Computed values

Q: What does DFT (PBE) give for ZrPtNi2Si4 [Pm]?
A: The calculated band gap E$_{g}$ is 0.0 eV.

Task: estimate the DFT (PBE) result for InTe$_{2}$ [#164] (+2% biaxial strain in the (001) plane, other dimensions held).
Answer: calculated band gap E$_{g}$ 0.0 eV

Task: estimate the hybrid DFT (HSE06) result for rocksalt YSb [#225].
Answer: calculated band gap E$_{g}$ 0.0 eV

Q: What does optB88-vdW give for ZnSiN$_{2}$ [#160] (-2% biaxial strain in the (0001) plane)?
A: The calculated band gap E$_{g}$ is 0.9 eV.

Q: What does DFT-LDA give for InTe [#194]?
A: The calculated band gap E$_{g}$ is 0.0 eV.
In the lab, InTe (I4/mcm) shows a band gap of 0.22 eV (polycrystal, optical absorption).

Q: What does vdW-DF-cx give for CoNiSi [#216] (on the lattice of PtNiSi)?
A: The calculated band gap E$_{g}$ is 0.0 eV.

Task: estimate the DFT-LDA result for WPtTe$_{4}$ [#10].
Answer: calculated band gap E$_{g}$ 0.0 eV

Task: estimate the DFT (PBE) result for HfNbTi$_{2}$O$_{8}$ [#8].
Answer: calculated band gap E$_{g}$ 0.0 eV

Task: estimate the PW91 result for Si$_{7}$C [#215] (+1.6% biaxial strain in the (111) plane, other dimensions held).
Answer: calculated band gap E$_{g}$ 0.0 eV

Q: What does PW91 give for In$_{2}$O$_{3}$ [#152]?
A: The calculated band gap E$_{g}$ is 0.4 eV.
Measurements on In2O3 (cubic bixbyite, Ia-3) find a band gap of 2.7 eV (single crystal, photoemission).

Q: What does PBEsol0 give for Si$_{3}$H [#164]?
A: The calculated band gap E$_{g}$ is 2.2 eV.

Task: estimate the PBE+D3(BJ) result for Ga4Te3Se [P3m1].
Answer: calculated band gap E$_{g}$ 0.3 eV

Q: What does hybrid DFT (HSE06) give for Cd$_{3}$HgS$_{3}$Se [#156] (+3.6% shear strain between [1-100] and [11-20])?
A: The calculated band gap E$_{g}$ is 0.6 eV.

Task: estimate the mBJ result for ordered Mg$_{0.75}$Zn$_{0.25}$O [#166].
Answer: calculated band gap E$_{g}$ 5.2 eV

Task: estimate the HSE06@PBE result for BaSrHf2O6 [No. 123].
Answer: calculated band gap E$_{g}$ 5.4 eV

Q: What does hybrid DFT (HSE06) give for orthorhombic CaCl$_{2}$ [#58] (-1% biaxial strain in the (100) plane)?
A: The calculated band gap E$_{g}$ is 7.0 eV.
When unstrained CaCl2 (Pnnm) is measured, the band gap is 10.5 eV (single crystal, XPS and quantum yield).

Task: estimate the GW (G0W0 from PBEsol) result for cubic ZnTe (-1.2% biaxial strain in the (001) plane).
Answer: calculated band gap E$_{g}$ 1.9 eV
As measured, unstrained ZnTe (F-43m) has a band gap of 2.3 eV (bulk).

Task: estimate the PBE0@PBE result for CaAg$_{2}$GeO$_{4}$ [#121].
Answer: calculated band gap E$_{g}$ 2.7 eV

Q: What does DFT (PBEsol) give for Cd$_{6}$ZnSTe$_{6}$ [#8]?
A: The calculated band gap E$_{g}$ is 0.6 eV.

Q: What does DFT-LDA give for ZrSnSe$_{4}$ [#10] (on the lattice of ZrSnS4)?
A: The calculated band gap E$_{g}$ is 0.0 eV.

Q: What does HSE06@PBE give for B$_{6}$As$_{5}$N [#157]?
A: The calculated band gap E$_{g}$ is 1.6 eV.

Q: What does HSE06@PBE give for InGa3O6 [Cm] (+0.8% uniaxial strain along [001])?
A: The calculated band gap E$_{g}$ is 3.3 eV.
Measurements on (In0.25Ga0.75)2O3 (alloy) find a band gap of 4.55 eV (PLD film).

Task: estimate the SCAN result for SnSi$_{11}$ [#21] (at 12 GPa).
Answer: calculated band gap E$_{g}$ 0.0 eV

Task: estimate the DFT-LDA result for BaSrZrSnO$_{6}$ [#216] (+2.4% biaxial strain in the (001) plane).
Answer: calculated band gap E$_{g}$ 3.9 eV

Task: estimate the hybrid DFT (HSE06) result for xenotime-type ScPO$_{4}$ (+1.5% uniaxial strain along [110]).
Answer: calculated band gap E$_{g}$ 6.8 eV
Experimentally, unstrained ScPO4 (I41/amd) has an optical gap of 7.5 eV (powder, exciton peak in VUV luminescence excitation spectrum).

Q: What does PBE+D2 give for alpha-CaF$_{2}$?
A: The calculated band gap E$_{g}$ is 7.4 eV.
Measurements on CaF2 (Fm-3m) find a band gap of 12.1 eV (bulk).

Task: estimate the HSE06@PBE result for CdZnSSe [#25] (+0.75% biaxial strain in the (100) plane).
Answer: calculated band gap E$_{g}$ 1.8 eV
As measured, Cd0.5Zn0.5S0.5Se0.5 (wurtzite, P63mc) has a band gap of 2.45 eV (film, 300 K, optical transmission).

Q: What does WC give for LaCuGe [#194]?
A: The calculated band gap E$_{g}$ is 0.0 eV.

Q: What does hybrid DFT (HSE06) give for Mg5Cd2O7 [C2/m] (-3% biaxial strain in the (001) plane, other dimensions held)?
A: The calculated band gap E$_{g}$ is 3.4 eV.

Task: estimate the LAK result for ordered Ta$_{1.5}$Nb$_{1.5}$Ge [#155].
Answer: calculated band gap E$_{g}$ 0.0 eV

Task: estimate the hybrid DFT (HSE06) result for otavite (CdCO$_{3}$).
Answer: calculated band gap E$_{g}$ 4.7 eV

Task: estimate the HSE06@PBE result for MgZnO2 [I-42d] (-0.5% biaxial strain in the (100) plane).
Answer: calculated band gap E$_{g}$ 3.8 eV
In the lab, MgZnO2 (alloy, P63mc) shows a band gap of 4.5 eV (film).